TaIr (I41/amd) was studied in DFT (LDA), where its mean atomic volume equals 15 Å³ per atom. In experiments on TaIr (Pmma), the volume is 15.47 Å³/atom (diffraction). Within PBEsol+D3(BJ), HgTlInPbBr$_4$ (Cm) (remark: doubtful: it relaxed to a cell whose proportions differ from the given one's by over 8%) is found to have a mean atomic volume of 30 Å³ per atom. Pd6Ag2B (Fm-3m) was studied in DFT-r2SCAN, where its mean atomic volume equals 15 Å³ per atom. Within DFT-HSE06, V3PO7 (R3m) is found to have a mean atomic volume of 12 Å³ per atom. La2PtAl (R3m) was studied in DFT-PBEsol, where its mean atomic volume equals 24 Å³ per atom. Ruddlesden-Popper Ba2ZrO4 (I4/mmm) was studied in DFT-PBEsol, where its mean atomic volume equals 17 Å³ per atom. In experiments on it, the volume is 17.16 Å³/atom (diffraction). Within DFT-PBEsol, Sc$_2$Ag$_3$Ga$_2$ intermetallic (Cmmm) is found to have a mean atomic volume of 18 Å³ per atom. Mg$_2$CdHgSeTe$_3$ (Pm) was studied in DFT-HSE06, where its mean atomic volume equals 33 Å³ per atom. Within PET-OMat-S (machine-learned potential), ZrTiAg intermetallic (Cm) is found to have a mean atomic volume of 19 Å³ per atom. the beryllium mercury magnesium telluride Be$_3$HgMg$_2$Te$_6$ (Cm) was studied in DFT-PBEsol, where its mean atomic volume equals 28 Å³ per atom. Within DFT-PBEsol, Sr$_2$CuFeO$_3$S (P4/nmm) is found to have a mean atomic volume of 14 Å³ per atom. Within DFT-PBEsol, the calcium iridium phosphide CaIrP (I4$_1$md) is found to have a mean atomic volume of 19 Å³ per atom. Li4Sr4Bi3Sb (I4mm) was studied in PET-MAD-S 1.6 (machine-learned potential), where its mean atomic volume equals 29 Å³ per atom. Fe4Pt4Ni5 (I4/m) was studied in DFT-r2SCAN, where its mean atomic volume equals 13 Å³ per atom. Within optPBE-vdW, Ta$_3$Cr intermetallic (P4/mmm) is found to have a mean atomic volume of 17 Å³ per atom. Within DFT-PBEsol, RhAuGa$_3$ intermetallic (C2/m) is found to have a mean atomic volume of 17 Å³ per atom. Within DFT-PBEsol, Co5Cu (P-6m2) is found to have a mean atomic volume of 11 Å³ per atom. Within DFT-PBEsol, Sc$_3$Au$_2$Al$_4$ intermetallic (C2/m) is found to have a mean atomic volume of 18 Å³ per atom. Within DFT-r2SCAN, La$_2$InGa intermetallic (P4/mmm) is found to have a mean atomic volume of 29 Å³ per atom. Within PET-OMAD-S (machine-learned potential), Ca3GeN3 (R-3) is found to have a mean atomic volume of 16 Å³ per atom. Mn$_2$FePtNi$_8$ intermetallic (Cm) was studied in DFT-r2SCAN, where its mean atomic volume equals 12 Å³ per atom. LiCu$_3$ intermetallic (R-3m) was studied in GAM, where its mean atomic volume equals 13 Å³ per atom. Within DFT-r2SCAN, TaNbMo$_{10}$ intermetallic (C2/m) is found to have a mean atomic volume of 16 Å³ per atom. Within DFT-PBEsol, Co$_2$PtPd intermetallic (P4/mmm) is found to have a mean atomic volume of 13 Å³ per atom.